Compound	Symmetry	System	Functional	Remark	Result	measured
hexagonal NbCrPb	P-62m, #189	-	PBEsol	-	average volume per atom 18.0 A^3/atom	-
defect chalcopyrite ZnIn₂Te₄	-	+0.8% biaxial strain in the (001) plane	HSE06@PBE	-	calculated lowest direct bandgap 1.434 eV	unstrained ZnIn2Te4 (I-4): smallest direct gap = 1.87 eV (reflectivity)
orthorhombic ordered ZrNCl₀.₅Br₀.₅	Pmm2, #25	+0.8% biaxial strain in the (001) plane	PBE+D3(BJ)	-	strain energy Es 1.537 meV/atom; ⟨σ∥⟩ (tension positive) 1.578 GPa	-
orthorhombic ordered GaP₀.₄As₀.₄Sb₀.₂	Imm2, #44	-	PET-MAD-S 1.6 (machine-learned potential)	-	lowest Γ-point phonon frequency excluding acoustic modes (imaginary reported as negative) 57.37 1/cm	-
TiS₂	-	2D slab, on the lattice of TiSe2	PBE	-	CBM depth below vacuum 5.69 eV	-
Ag5In4Sn	Cm	-	LDA	-	D(E) averaged from about 0.2 eV below to about 0.2 eV above EF 0.344 states/eV per atom	-
trigonal ordered In₀.₂₅Ga₀.₇₅Te₀.₃₇₅Se₀.₆₂₅	P3m1, #156	at 1 GPa	r2SCAN+D3(BJ)	-	average electron effective mass 0.12 m_e	-
hexagonal Ti₃GeS₄O	P-6m2, #187	-	PBE	-	enthalpy of formation -0.93 eV atom⁻¹	-
monoclinic CoCu₃Al₅	P2/m, #10	at 2 GPa	PBE	-	calculated energy gap 0.00 eV	-
trigonal Al₃NSb₂	P3m1, #156	-	r²SCAN	-	average volume per atom 22.5 A^3/atom	-
rhombohedral ScIn₂GaO₆	R3, #146	-	PBE	-	average electron effective mass 0.27 m_e	-
cubic InC	Fm-3m, #225	-	SevenNet-l3i5 (machine-learned potential)	-	longitudinal wave speed cL in a polycrystal 4.444 km/s; vt (polycrystal) 1.474 km/s; elastic-constant Debye temperature TD 206.2 K	-
monoclinic YInSc₈Ga₂N₁₂	C2/m, #12	-	PBEsol	-	average electron effective mass 0.25 m_e	-
Ga4Se3S	Pm	-	PBE+D3(BJ)	-	lowest Γ-point phonon frequency excluding acoustic modes (imaginary reported as negative) 58.28 1/cm	-
MoSi2-type Au₂Al	-	at 8 GPa	PBEsol	-	volume strain εV -4.481 %	-
monoclinic Ta₃SbS₁₀	Pm, #6	-	PBE	-	average volume per atom 27.7 A^3/atom	-
GeBi2Sb2Te7	P3m1	+1.5% biaxial strain in the (0001) plane, other dimensions held	rev-vdW-DF2	-	calculated energy gap 0.25 eV	-
rhombohedral Bi	R-3m, #166	-	PBE	-	average volume per atom 36.7 A^3/atom	volume = 35.38 Å³/atom (diffraction)
Pb2HgI6	P3m1	-	PBE+D3(BJ)	-	directionally averaged hole effective mass (harmonic mean) 1.000 m_e	-
monoclinic PbNiCo₂O₄	P2/m, #10	-	r²SCAN	-	calculated energy gap 0.00 eV	-
ZnGa6SiN8	P-42m	+3.6% shear strain between [110] and [001]	mBJ	doubtful	directionally averaged hole effective mass (harmonic mean) 0.724 m_e	-
hexagonal Ga₅C₃N	P6₃mc, #186	on the lattice of Al5C3N	PBEsol	-	calculated energy gap 0.50 eV	-
trigonal W₂MoS₄Se₂	P3m1, #156	-2% uniaxial strain along [0001]	PBE+D3(BJ)	-	average volume per atom 17.8 A^3/atom	-
orthorhombic HfV₃Si₄	Pmm2, #25	+2% biaxial strain in the (100) plane, other dimensions held	PBE	-	average distance from each atom to its closest neighbor 2.586 Å; shortest V nearest-neighbour distance 2.528 Å; d_max from V to its first coordination shell 3.161 Å	-
HgPbF6	P4/mmm	-	LDA	-	average volume per atom 19.7 A^3/atom	-
rutile TiO₂	P4₂/mnm, #136	-	PBEsol	-	unit-cell edge length a 4.594 Å; lattice constant c 2.943 Å; crystal density 4.270 g/cm^3; average distance from each atom to its closest neighbor 1.944 Å; shortest O nearest-neighbour distance 1.944 Å; d_max from O to its first coordination shell 1.978 Å	a = 4.59, c = 2.96 Å (powder, X-ray diffraction), density = 4.3 g/cm³ (rutile, 298 K)
orthorhombic ZnSiO₃	Ibam, #72	started as Ibam	PBEsol	doubtful: it includes the strain energy of another functional's geometry	enthalpy of formation -2.22 eV atom⁻¹	ZnSiO3 (phase not stated): formation enthalpy = -1260 kJ/mol (298 K)
tetragonal SrFe₂ZrO₆	P4/mmm, #123	at 3 GPa	LDA	-	unit-cell edge length a 3.643 Å; lattice constant c 7.339 Å; crystal density 6.590 g/cm^3; average distance from each atom to its closest neighbor 1.967 Å; shortest O nearest-neighbour distance 1.824 Å; d_max from O to its first coordination shell 1.847 Å	-
hexagonal InVC₂	P6₃mc, #186	-	PBEsol	-	unit-cell edge length a 3.417 Å; lattice constant c 10.79 Å; crystal density 5.776 g/cm^3; average distance from each atom to its closest neighbor 1.945 Å	-
AlSb	F-43m	+1.5% uniaxial strain along [001]	PBEsol	-	average volume per atom 29.3 A^3/atom	unstrained AlSb (F-43m): volume = 28.86 Å³/atom (diffraction)
monoclinic ordered In₀.₅Al₀.₂₅Ga₀.₂₅As	Pm, #6	-	PBE	-	calculated energy gap 0.00 eV	-
orthorhombic Na₂CeTe₂F	Cmmm, #65	-	PBE	-	crystal density 3.990 g/cm^3; average distance from each atom to its closest neighbor 2.829 Å; unit-cell edge length a 8.435 Å; b 9.693 Å; lattice constant c 4.685 Å; mean Ce-site bond distance (CN = 2) 2.343 Å	-